YScCu2O2Te2 (P4mm) by r2SCAN+D3(BJ)-ATM -> calculated bandgap 0.7 eV
NiSi (Pmmn) by r2SCAN+SOC -> calculated bandgap 0.0 eV; vs measured: NiSi (Pnma): band gap = 0 eV (a metal, no gap)
KInCl3 (R3), biaxially strained by -0.5% in the (0001) plane by evGW0@r2SCAN -> calculated bandgap 4.5 eV
copper(I) dicyanamide (CuC2N3) (Cmcm), biaxially strained by +1% in the (001) plane by vdW-DF3-opt1 (remark: doubtful: it relaxed to a cell whose proportions differ from the given one's by over 8%) -> calculated bandgap 2.0 eV
YMoN3 (P21/m) by DFT-LDA -> calculated bandgap 1.2 eV
ZrPdNiGa (F-43m) by DFT-LDA -> calculated bandgap 0.0 eV
Ru2CuAl (P4/mmm), on the lattice of Pt2CuAl by r2SCAN meta-GGA -> calculated bandgap 0.0 eV
Ag2GaAlSe4 (I-4) by DD-r2SCANH -> calculated bandgap 2.2 eV